Simulation summary

* Al3NP2 (space group P63mc), at 5 GPa: DFT-HSE06 calculated lowest direct band-gap energy E<sub>dir</sub> 0.952 eV
* SrZrN2 (space group R-3m), +3.6% biaxial strain in the (0001) plane: WC calculated lowest direct band-gap energy E<sub>dir</sub> 0.749 eV
* ordered Mg<sub>0.25</sub>Cd<sub>0.25</sub>Zn<sub>0.5</sub>S (space group Cm), +0.8% biaxial strain in the (001) plane: DFT-HSE06 calculated lowest direct band-gap energy E<sub>dir</sub> 3.062 eV
* TaK<sub>3</sub>SeTe<sub>3</sub> (space group R3m): DD-r2SCANH calculated lowest direct band-gap energy E<sub>dir</sub> 2.763 eV
* TiHfN<sub>2</sub>O (space group I4mm): DFT-r2SCAN calculated lowest direct band-gap energy E<sub>dir</sub> 1.764 eV
* Cd<sub>5</sub>MgS<sub>3</sub>Se<sub>3</sub> (space group P3m1): MS2 calculated lowest direct band-gap energy E<sub>dir</sub> 1.270 eV
* scheelite-type lanthanum orthoarsenate: HSE06@PBE calculated lowest direct band-gap energy E<sub>dir</sub> 6.198 eV
* RaSrBr4 (space group R-3m): M08-SO calculated lowest direct band-gap energy E<sub>dir</sub> 6.691 eV
* Zn<sub>3</sub>Cd<sub>3</sub>SeTe<sub>5</sub> (space group P3m1), +2% uniaxial strain along [0001]: r2SCANh calculated lowest direct band-gap energy E<sub>dir</sub> 1.184 eV
* SrB<sub>2</sub>S<sub>4</sub> (space group Cccm): DFT-HSE06 calculated lowest direct band-gap energy E<sub>dir</sub> 3.525 eV
* Zn<sub>7</sub>S<sub>3</sub>SeTe<sub>3</sub> (space group R3m): r2SCAN0+SOC calculated lowest direct band-gap energy E<sub>dir</sub> 1.868 eV
* Al<sub>2</sub>Be<sub>2</sub>Si<sub>2</sub>P<sub>5</sub>N (space group P1), -1.2% uniaxial strain along [100]: M08-HX calculated lowest direct band-gap energy E<sub>dir</sub> 4.153 eV
* MgPbTi2O6 (space group Pmm2): optB88-vdW calculated lowest direct band-gap energy E<sub>dir</sub> 3.070 eV
* molybdenum dinitride (MoN<sub>2</sub>) (space group P6<sub>3</sub>/mmc), +0.8% uniaxial strain along [1-100]: RS-DDH calculated lowest direct band-gap energy E<sub>dir</sub> 1.453 eV
* sodium bismuth disulfide (NaBiS<sub>2</sub>) (space group R-3m), on the lattice of CuBiS2: HISS calculated lowest direct band-gap energy E<sub>dir</sub> 2.817 eV [observed: NaBiS2 (alloy, Fm-3m): band gap 1.4 eV (nanostructure, optical absorption)]
* BiGa<sub>2</sub>Rh<sub>4</sub>Ta<sub>4</sub>Sb (space group I-4): DFT-HSE06 calculated lowest direct band-gap energy E<sub>dir</sub> 1.413 eV
* MgSrS<sub>2</sub>O<sub>8</sub> (space group R-3), on the lattice of BaMgS2O8: PBE0+SOC calculated lowest direct band-gap energy E<sub>dir</sub> 8.473 eV
* CsPN<sub>2</sub> (space group Fd-3m): MN12-SX calculated lowest direct band-gap energy E<sub>dir</sub> 4.616 eV
* GaSnNaF<sub>6</sub> (space group P312): DFT-HSE06 calculated lowest direct band-gap energy E<sub>dir</sub> 5.286 eV, harmonic average of the effective mass of holes over crystal directions 1.063 mₑ
* TiRu2Sn (space group Fm-3m), on the lattice of ZrRu2Sn: SCAN calculated lowest direct band-gap energy E<sub>dir</sub> 0.272 eV
* ordered Mg<sub>0.25</sub>Cd<sub>0.25</sub>Zn<sub>0.5</sub>Te<sub>0.25</sub>Se<sub>0.75</sub> (space group Cm): DFT-r2SCAN calculated lowest direct band-gap energy E<sub>dir</sub> 1.730 eV
* CaFe2O4-type strontium indium oxide, -3% biaxial strain in the (010) plane: M05 calculated lowest direct band-gap energy E<sub>dir</sub> 4.605 eV [observed: unstrained SrIn2O4 (tunnel structure, Pnma): band gap 3.6 eV]
* famatinite Cu3SbS4 (space group I-42m), +0.8% biaxial strain in the (100) plane: DFT-HSE06 (remark: doubtful) calculated lowest direct band-gap energy E<sub>dir</sub> 0.783 eV [observed: unstrained Cu3SbS4 (famatinite, I-42m): band gap 0.74 eV (298 K)]
* ordered CaS<sub>0.5</sub>Se<sub>0.5</sub> (space group P4/mmm), +1.5% biaxial strain in the (001) plane, other dimensions held: BLYP+D3(BJ) calculated lowest direct band-gap energy E<sub>dir</sub> 2.437 eV